tetragonal cesium tetrachloroplatinate (space group P4/mmm), neutral Cs vacancy (VCs), 28-atom cell
functional: HSE06
calculated largest gap near EF: 3.244 eV
calculated E_LUMO − E_HOMO: 0.000 eV
total spin moment ms of the cell: 1 Bohr magnetons
max. atomic spin moment ms: 0.145 Bohr magnetons

Bi4Ge3O12 (space group I-43d)
functional: SCAN
calculated largest gap near EF: 3.994 eV
calculated E_LUMO − E_HOMO: 3.994 eV
measured: band gap = 4.1 eV (eulytite, 298 K, approximate value)

tetragonal Sn₂TiO₄ (space group P4₂/mbc), Sn-site Na (NaSn), 1 in 8
functional: HSE06
calculated largest gap near EF: 1.536 eV
calculated E_LUMO − E_HOMO: 0.000 eV
measured: Sn2TiO4 (P42/mbc): optical gap = 1.5 eV (roughly, the onset of the photovoltage, at an unstated temperature, by surface photovoltage spectroscopy, on a powder)

monoclinic Si₄CGe₃ (space group C2), Ge-site Bi (BiGe) (site 3 of 3), 1 in 24
functional: HSE06
calculated largest gap near EF: 0.683 eV
calculated E_LUMO − E_HOMO: 0.000 eV